Calculated properties

Calculations on ordered Hf₀.₅Ti₀.₅Ge (Pmn2₁, #31) with r2SCAN (remark: doubtful) yield a DOS within ~0.2 eV of E_F of 0.249 states/eV per atom.
With PBE, we obtain for HfSeTe (C2/m, #12) a Fermi-level density of states of 0.136 states/eV per atom.
With PBE+U, we obtain for K₂CoSiO₄ (Pc, #7) a ΔH_f of -2.35 eV per atom.
Calculations on ordered WS₁.₅Te₀.₅ (Imm2, #44) ((010) in-plane biaxial strain of +0.8%) with PBE+D3(BJ) yield a length of lattice vector a of 3.260 Å, a b of 25.75 Å, a length of lattice vector c of 5.604 Å, a crystal density of 8.351 g/cm3, a mean nearest-neighbour (NN) spacing of 2.463 Å and a minimum distance from S to its nearest neighbors of 2.397 Å.
With PBE, we obtain for YBaPI₂ (P-6m2, #187) (pressure: 6 GPa) an effective mass of electrons of 1.26 m_0.
With PBE, we obtain for a sheet of As₄P₃Br₃ (uniaxially strained by +2.4% along a shortest lattice vector) an energy relative to the unstrained structure of 3.300 meV per atom and a uniaxial stress as force per unit width (positive for tension) of 0.994 N/m.
Calculations on TiMoGe2Si2 (C2) (+1.2% biaxial strain in the (100) plane) with r2SCAN+rVV10 yield a DOS within ~0.2 eV of E_F of 0.396 states/eV per atom.
With rev-vdW-DF2, we obtain for InS (indium sulfide) (P-6m2, #187) (remark: doubtful: it includes the strain energy of another functional's geometry) a relative energy E_rel (reference: P63/mmc structure) of -0.81 meV per atom.
With LDA, we obtain for W2TaReS8 (P-6m2) a magnetic moment of 0.00 μB/atom.
With PBE, we obtain for LaFeCrO4 (R3m) (on the lattice of LuFeCrO4) a magnetic moment of 1.07 μB/atom.
With PBEsol, we obtain for Zn2SeTe (P3m1) a C13 of 32.43 GPa, a C33 of 110.7 GPa and a C44 of 20.89 GPa.
With LDA, we obtain for Ga2NAs (Cm) a DOS within ~0.4 eV of E_F of 0.073 states/eV per atom.
With PBEsol, we obtain for HfZn3 (Pm-3m) a V/N of 15.7 Å³ per atom.
With PBE+D3(BJ), we obtain for Li₃AgCl₃Br (I4mm, #107) (+2% [110] uniaxial strain, lateral dimensions fixed) a calculated E_g of 2.30 eV.
Calculations on ZnSnO₃ (zinc tin oxide) (R32, #155) with rigid-ion Morse (force field) yield a Hill-averaged shear modulus G_H of 75.57 GPa, a Young's modulus E in the Hill approximation of 195.8 GPa, a C11 of 268.6 GPa, a C12 of 112.8 GPa, a C13 of 97.58 GPa and a C33 of 285.8 GPa.
As measured, Ag3In (Pm-3m) has a = 4.144 Å (diffraction). With PBE, we obtain for L12 Ag₃In a length of lattice vector a of 4.236 Å, a crystal density of 9.576 g/cm3, a mean nearest-neighbour (NN) spacing of 2.995 Å, a minimum distance from Ag to its nearest neighbors of 2.995 Å and a maximum first-shell Ag–neighbour separation r_max of 2.995 Å.